Crystal, Symmetry, Case, Method, Remark, Result, measured
Ba3Zr2O7, I4/mmm, -, r2SCAN meta-GGA, -, elastic stiffness coefficient c33 225.2 GPa; elastic stiffness coefficient c44 55.07 GPa; Poisson's ratio (Hill) 0.271; isotropic aggregate VP 6.076 km s⁻¹; polycrystalline transverse sound velocity 3.406 km s⁻¹; Debye temperature from elastic constants 447.1 K, -
InP, R-3m, -, DFT (PBE), -, "elastic stiffness coefficient c33 128.8 GPa; elastic stiffness coefficient c44 24.92 GPa; Poisson's ratio (Hill) 0.258; hardness (Vickers, empirical estimate) 4.511 GPa; isotropic aggregate VP 4.494 km s⁻¹; polycrystalline transverse sound velocity 2.566 km s⁻¹", "InP (F-43m): Poisson's ratio 0.36, microindentation hardness 540 kgf/mm², longitudinal speed of sound 5.13 km/s; InP (zincblende, F-43m): transverse speed of sound 3.1 km/s (300 K)"
ordered Sn0.5Si0.5C, R3m, -, PBE+D3, -, elastic stiffness coefficient c33 353.5 GPa; elastic stiffness coefficient c44 62.83 GPa; Poisson's ratio (Hill) 0.211; isotropic aggregate VP 7.119 km s⁻¹; polycrystalline transverse sound velocity 4.306 km s⁻¹; Debye temperature from elastic constants 589.5 K, -
WZrS2Te2, P-6m2, -, PBE+D3(BJ), -, elastic stiffness coefficient c33 55.55 GPa; elastic stiffness coefficient c44 11.85 GPa, -
MgPbO2, P4mm, -, PBE+D3(BJ), -, elastic stiffness coefficient c33 18.21 GPa; elastic stiffness coefficient c44 3.90 GPa; Poisson's ratio (Hill) 0.298, -
2H-CuAlO2, P63/mmc, -, DFT (PBE), -, elastic stiffness coefficient c33 527.0 GPa; elastic stiffness coefficient c44 39.59 GPa; Poisson's ratio (Hill) 0.295; isotropic aggregate VP 7.434 km s⁻¹; polycrystalline transverse sound velocity 4.012 km s⁻¹; Debye temperature from elastic constants 613.8 K, -
Bi2O2Se, I4/mmm, -, PW91, -, elastic stiffness coefficient c33 111.6 GPa; elastic stiffness coefficient c44 9.56 GPa, -
CaPd5, P6/mmm, -, DFT (PBE), -, elastic stiffness coefficient c33 222.5 GPa; elastic stiffness coefficient c44 49.57 GPa; Poisson's ratio (Hill) 0.309; isotropic aggregate VP 4.621 km s⁻¹; polycrystalline transverse sound velocity 2.429 km s⁻¹; Debye temperature from elastic constants 306.3 K, -
BaTaAsO2, P4/mmm, -, DFT (PBEsol), -, elastic stiffness coefficient c33 250.6 GPa; elastic stiffness coefficient c44 46.88 GPa; Poisson's ratio (Hill) 0.266; isotropic aggregate VP 5.381 km s⁻¹; polycrystalline transverse sound velocity 3.037 km s⁻¹; Debye temperature from elastic constants 386.2 K, -
trigonal Se, P3121, -, DFT (PBEsol), doubtful: it relaxed to a cell whose proportions differ from the given one's by over 8%, elastic stiffness coefficient c33 104.0 GPa; elastic stiffness coefficient c44 38.90 GPa; Poisson's ratio (Hill) 0.221, "C33 74.1 GPa (hexagonal, single crystal, 300 K), C44 18.3 GPa (at room temperature, on a single crystal), Poisson's ratio 0.27 (from measured elastic constants, ultrasonic)"
ordered Ge0.5Si0.5C, P-6m2, -, r2SCAN+rVV10, -, elastic stiffness coefficient c33 26.02 GPa; elastic stiffness coefficient c44 7.50 GPa; Poisson's ratio (Hill) 0.245, -
SnZnPF, P4/mmm, -, DFT (PBE), -, elastic stiffness coefficient c33 181.0 GPa; elastic stiffness coefficient c44 17.26 GPa; Poisson's ratio (Hill) 0.323; isotropic aggregate VP 3.806 km s⁻¹; polycrystalline transverse sound velocity 1.946 km s⁻¹; Debye temperature from elastic constants 240.9 K, -
Zr3CN, R-3, -, DFT (PBEsol), -, elastic stiffness coefficient c33 348.6 GPa; elastic stiffness coefficient c44 105.7 GPa; Poisson's ratio (Hill) 0.286; isotropic aggregate VP 6.943 km s⁻¹; polycrystalline transverse sound velocity 3.798 km s⁻¹; Debye temperature from elastic constants 516.2 K, -
NbWTe4, P-6m2, -, rVV10, -, elastic stiffness coefficient c33 47.59 GPa; elastic stiffness coefficient c44 14.68 GPa; Poisson's ratio (Hill) 0.251, -
YCd4PO4, P4/mmm, -, DFT-LDA, -, elastic stiffness coefficient c33 167.1 GPa; elastic stiffness coefficient c44 30.88 GPa, -
LaYO3, P3m1, -, r2SCAN meta-GGA, -, elastic stiffness coefficient c33 153.7 GPa; elastic stiffness coefficient c44 72.04 GPa; Poisson's ratio (Hill) 0.370; isotropic aggregate VP 5.473 km s⁻¹; polycrystalline transverse sound velocity 2.486 km s⁻¹; Debye temperature from elastic constants 338.5 K, -
hcp Hf, P63/mmc, -, DFT (PBEsol), -, elastic stiffness coefficient c33 205.7 GPa; elastic stiffness coefficient c44 51.32 GPa; Poisson's ratio (Hill) 0.292; isotropic aggregate VP 3.706 km s⁻¹; polycrystalline transverse sound velocity 2.010 km s⁻¹; Debye temperature from elastic constants 240.0 K, "C33 197 GPa (hcp, single crystal), C44 55.7 GPa (hexagonal, single crystal, 293 K), Poisson's ratio 0.28 (polycrystal average from elastic constants), longitudinal speed of sound 3671 m/s, transverse speed of sound 2000 m/s, or 2 km/s (hcp), Debye temperature 252 K (99.96% purity)"
NbSi3C4, P3m1, -, GFN1-xTB (tight binding), -, elastic stiffness coefficient c33 335.0 GPa; elastic stiffness coefficient c44 57.64 GPa; Poisson's ratio (Hill) 0.291; isotropic aggregate VP 8.494 km s⁻¹; polycrystalline transverse sound velocity 4.613 km s⁻¹; Debye temperature from elastic constants 670.5 K, -
SrAlS2F, P4/mmm, -, DFT (PBEsol), -, elastic stiffness coefficient c33 169.9 GPa; elastic stiffness coefficient c44 56.24 GPa, -
BaHgO2, R-3m, -, PBE+D3(BJ), -, elastic stiffness coefficient c33 134.7 GPa; elastic stiffness coefficient c44 4.31 GPa; Poisson's ratio (Hill) 0.390; isotropic aggregate VP 3.183 km s⁻¹; polycrystalline transverse sound velocity 1.350 km s⁻¹; Debye temperature from elastic constants 155.9 K, -
ordered Ga0.5Al0.5N, P3m1, -, DFT (PBE), -, "elastic stiffness coefficient c33 377.9 GPa; elastic stiffness coefficient c44 97.07 GPa; Poisson's ratio (Hill) 0.243; hardness (Vickers, empirical estimate) 17.00 GPa; isotropic aggregate VP 8.494 km s⁻¹; polycrystalline transverse sound velocity 4.949 km s⁻¹", -
HfWN2, P-6, -, DFT (PBEsol), -, elastic stiffness coefficient c33 659.0 GPa; elastic stiffness coefficient c44 182.6 GPa; Poisson's ratio (Hill) 0.255; isotropic aggregate VP 6.154 km s⁻¹; polycrystalline transverse sound velocity 3.531 km s⁻¹; Debye temperature from elastic constants 520.5 K, -
Be3CdO4, I-42m, with the lattice vectors of Be3ZnO4, DFT (PBE), -, elastic stiffness coefficient c33 281.7 GPa; elastic stiffness coefficient c44 97.05 GPa; Poisson's ratio (Hill) 0.349; isotropic aggregate VP 8.222 km s⁻¹; polycrystalline transverse sound velocity 3.960 km s⁻¹; Debye temperature from elastic constants 658.7 K, -
Au5Sb, R32, -, vdW-DF2, -, elastic stiffness coefficient c33 113.7 GPa; elastic stiffness coefficient c44 19.24 GPa, -
Ba3ZrHf2O9, P4/mmm, -, r2SCAN meta-GGA, -, elastic stiffness coefficient c33 332.8 GPa; elastic stiffness coefficient c44 96.22 GPa, -
lonsdaleite Si, -, -, DFT-LDA, -, elastic stiffness coefficient c33 222.7 GPa; elastic stiffness coefficient c44 50.62 GPa, -
SrS2, I4/mcm, -, WC, -, elastic stiffness coefficient c33 96.37 GPa; elastic stiffness coefficient c44 29.99 GPa; Poisson's ratio (Hill) 0.264; isotropic aggregate VP 5.199 km s⁻¹; polycrystalline transverse sound velocity 2.943 km s⁻¹; Debye temperature from elastic constants 341.1 K, -
Pb3S2Se, P-3m1, -, DFT (PBEsol), -, elastic stiffness coefficient c33 82.92 GPa; elastic stiffness coefficient c44 49.79 GPa; Poisson's ratio (Hill) 0.266; isotropic aggregate VP 3.550 km s⁻¹; polycrystalline transverse sound velocity 2.004 km s⁻¹; Debye temperature from elastic constants 222.4 K, -
GeSSe, P3m1, -, PBE+D3(BJ), -, elastic stiffness coefficient c33 33.84 GPa; elastic stiffness coefficient c44 11.22 GPa, -
ordered Ge0.5Si0.5O2, P-421m, -, DFT (PBE), -, elastic stiffness coefficient c33 593.5 GPa; elastic stiffness coefficient c44 169.1 GPa, -
ordered In0.5Ga0.5Se, P4/mmm, -, DFT (PBEsol), -, elastic stiffness coefficient c33 108.8 GPa; elastic stiffness coefficient c44 17.37 GPa, -
Ca2AlNbO6, P4/mmm, -, DFT (PBE), -, elastic stiffness coefficient c33 284.6 GPa; elastic stiffness coefficient c44 79.51 GPa, -